Simulation summary

Calculations on Ba3HfTi2O9 [P4/mmm] (external pressure of 15 GPa) with GLLB-SC (remark: doubtful) yield a hole mass (harmonic mean over directions) of 0.743 m_e.

Calculations on Ge2InScTe5 [P-3m1] with SevenNet-l3i5 (machine-learned potential) (remark: doubtful: it includes the strain energy of another functional's geometry) yield an energy of formation of -0.43 eV/atom.

With r2SCAN+rVV10, we obtain for Sn2WMoSe8 [Imm2] an energy of formation of -0.31 eV/atom.

With PBEsol, we obtain for rock-salt AgCl [Fm-3m] (remark: without LO-TO splitting) a top optical phonon of 117 cm-1. When it is measured, the highest zone-centre phonon is 105 cm⁻¹ (290 K, far-infrared reflection).

Calculations on ScTaGa2 [Pmm2] with PBEsol yield a volume of 17.7 Å³/atom.

With PET-MAD-S 1.6+D3(BJ) (machine-learned potential), we obtain for ordered Mg0.5Zn0.5Se [P3m1] (P3m1-type order, 12% pairs of dissimilar atoms) a volume of 24.1 Å³/atom.

With rev-vdW-DF2, we obtain for AuBr [P42/ncm] (+0.8% biaxial strain in the (001) plane) an energy relative to the unstrained cell of 0.400 meV/atom and a mean in-plane stress, positive in tension of 0.281 GPa.

Calculations on AuSi4 [Ccce] with r2SCAN+SOC yield a density of states at the Fermi level of 0.387 states/eV per atom.

With PBEsol, we obtain for InAl2P2N [P3m1] a volume of 18.5 Å³/atom.

Calculations on RbK2CrF7 [P4/mbm] with PBE+U yield a net moment of 0.18 μB/atom.

Calculations on Mg3Ag2P2S [P4/mmm] with AM05 yield a calculated band gap of 0.00 eV.

Calculations on Cd2HgZnSe4 [P3m1] with Stillinger-Weber (force field) yield a volume of 26.4 Å³/atom.